At the MS0 level, Ba-site Lu (Lu(Ba)) (9-fold site) in trigonal Ba₅O₁₄V₅ [P3̄m1, #164] (on 1 of 5 sublattice sites) shows an electronic density of states near the Fermi level (within about 0.4 eV) of 0.343 states/eV per atom, an electron spin polarization in an energy window around EF of 65.67 %, a total spin magnetic moment of the cell of 6.774 Bohr magnetons and a maximum local spin moment of 2.242 Bohr magnetons.
At the LDA level, trigonal CNNb₂ [P3m1, #156] shows an electronic density of states near the Fermi level (within about 0.4 eV) of 0.361 states/eV per atom.
At the BEEF-vdW level, Al substituting for Sn in AuSnAs [P3m1] (1 in 9) shows an electronic density of states near the Fermi level (within about 0.4 eV) of 0.485 states/eV per atom.
According to HSE06, monoclinic Co₇CrTa₄ [Cm, #8] (two solute atoms near each other) (remark: doubtful: the cells may be in different spin or electronic states, so their differences needn't come from the stated change) has an electronic density of states near the Fermi level (within about 0.4 eV) of 0.686 states/eV per atom.
At the r²SCAN level, Ge-site Ga (Ga(Ge)) (4-fold site) in orthorhombic AsAu₄Ge₃Sr₂ [C222, #21] (on 1 of 9 sublattice sites) shows an electronic density of states near the Fermi level (within about 0.4 eV) of 0.366 states/eV per atom.
At the r²SCAN level, IrIn3 [Pnma] shows an electronic density of states near the Fermi level (within about 0.4 eV) of 0.353 states/eV per atom.
At the AM05 level, N-site C (C(N)) (site 4 of 8) in trigonal Mo₃N₄Nb [P3m1, #156] (12.5% C substitution) shows an electronic density of states near the Fermi level (within about 0.4 eV) of 0.419 states/eV per atom.
According to AM05, Ag12Zn3Ga [P4/mmm] has an electronic density of states near the Fermi level (within about 0.4 eV) of 0.290 states/eV per atom.
According to HSE06, tetragonal AlCoTa₄ [P4/mcc, #124] has an electronic density of states near the Fermi level (within about 0.4 eV) of 0.591 states/eV per atom.
At the HSE06 level, Zr substituting for Ti (next to 4 Ga and 8 Ti) in Ti2Ga [Cmcm] (1 in 24) shows an electronic density of states near the Fermi level (within about 0.4 eV) of 0.587 states/eV per atom.
According to GGA-PBEsol, manganese aluminum boride MAB phase has an electronic density of states near the Fermi level (within about 0.4 eV) of 0.594 states/eV per atom, an electron spin polarization in an energy window around EF of 14.27 % and a maximum local spin moment of 0.343 Bohr magnetons. When Mn2AlB2 (Cmmm) is measured, the ordered moment is 0.71 μB (for Mn, at 1.6 K, by neutron diffraction).
At the SOGGA level, gold shows an electronic density of states near the Fermi level (within about 0.4 eV) of 0.289 states/eV per atom.